r2SCAN+SOC gives Ti3CuAl2 (P4/mmm) a near-Fermi-level density of states (DOS, window half-width ≈ 0.2 eV) of 0.774 states/eV per atom.

DFT-PBEsol gives Ga$_4$Zn$_2$Ca (I4/mmm) (remark: without LO-TO splitting) a top zone-centre optical mode of 301 cm⁻¹.

hybrid DFT (HSE06) gives AlAgS$_2$ (P3m1) (remark: doubtful: it includes the strain energy of another functional's geometry) a ΔE (vs. R-3m phase) of 21.15 meV atom⁻¹.

DFT (r2SCAN) gives Ti2Ge (I4/mcm) a mean atomic volume of 16.1 Å^3/atom.

HISS gives Sn5S4Se (I4/mmm) (remark: doubtful: the k-points may have missed a band edge, or a crossing of bands) a theoretical minimum direct band gap of 0.153 eV. As measured, SnS0.8Se0.2 (alloy, orthorhombic, Pnma) has a smallest direct gap of 1.2 eV (film, UV-Vis transmission).

PET-OMat-S (machine-learned potential) gives GaIn$_4$P$_4$As (I-4m2) (at 0.5 gigapascals) a wavenumber of the lowest-lying optical phonon at the Brillouin zone centre (negative if imaginary) of 47.73 cm⁻¹.

DFT (r2SCAN) gives Ga$_2$GeTe$_4$ (C2/m) (remark: doubtful: this method may have relaxed the cell to another structure than the given one) a near-Fermi-level density of states (DOS, window half-width ≈ 0.2 eV) of 0.138 states/eV per atom.

DFT (r2SCAN) gives Mg3ZnS4 (P-43m) a heat of formation of -1.49 eV per atom.

DFT-PBEsol gives TiNbTa$_2$N$_4$ (Pmm2) an elastic-constant Debye temperature T$_D$ of 668.3 K.

PET-OMAD-S (machine-learned potential) predicts that Cs2HgGeSe4 (I-42m) (remark: without LO-TO splitting) has a top zone-centre optical mode of 259 cm⁻¹.

GFN1-xTB (tight binding) gives SnSi3 (R3m) a wavenumber of the lowest-lying optical phonon at the Brillouin zone centre (negative if imaginary) of 31.60 cm⁻¹.

PET-MAD-S 1.6 (machine-learned potential) predicts that CdHg3Te4 (R3m) (at 1 GPa) has a mean atomic volume of 34.6 Å^3/atom.